Calculated properties

Q: What does HSE give for BrCl [P1, #1]?
A: The calculated energy band gap is 2.1 eV.

Task: estimate the HSE result for CdS₂O₇ [C2/c, #15].
Answer: calculated energy band gap 6.0 eV

Task: estimate the DD-r2SCANH with spin-orbit coupling result for pyrite-type MgTe₂.
Answer: calculated energy band gap 1.9 eV

Task: estimate the HSE result for Cs₃AgSe₂ [R-3c, #167].
Answer: calculated energy band gap 2.7 eV

Q: What does HSE give for Cs₂SrMgBi₂ [Ibam, #72]?
A: The calculated energy band gap is 1.2 eV.

Task: estimate the r²SCAN result for BaLaFe₈ [I4/mmm, #139].
Answer: calculated energy band gap 0.0 eV

Q: What does DD-r2SCANH with spin-orbit coupling give for SrBeSiO₄ [P6₃, #173]?
A: The calculated energy band gap is 8.6 eV.

Task: estimate the r2SCAN+D4 result for γ-LiBO₂.
Answer: calculated energy band gap 8.2 eV
When LiBO2 (P21/c) is measured, the optical gap is 7.56 eV (vacuum-UV transmission cutoff).

Q: What does HSE give for KLiWO₄ [P6₃, #173]?
A: The calculated energy band gap is 6.2 eV.

Q: What does r²SCAN give for Li10Zn7Pb3 [C2]?
A: The calculated energy band gap is 0.0 eV.

Q: What does HSE give for ilmenite TiSnO₃?
A: The calculated energy band gap is 2.2 eV.
As measured, TiSnO3 (R-3) has a band gap of 1.82 eV (powder, diffuse reflectance).

Q: What does HSE give for Tl₂AgVS₄ [C2/c, #15]?
A: The calculated energy band gap is 1.9 eV.